Calculated properties

Task: estimate the LDA result for Heusler Co2MnGa (Fm-3m) (remark: doubtful: it includes the strain energy of another functional's geometry).
Answer: ΔH<sub>f</sub> -0.18 eV per atom
In experiments on it, the formation enthalpy is -0.312 eV/atom (powder, 298 K, high-temperature direct synthesis calorimetry).

Task: estimate the RPA@r²SCAN result for GaBiAl<sub>2</sub>O<sub>6</sub> (gallium bismuth aluminum oxide) (R3, no. 146) (1 + 1 superlattice).
Answer: ΔH<sub>f</sub> -2.43 eV per atom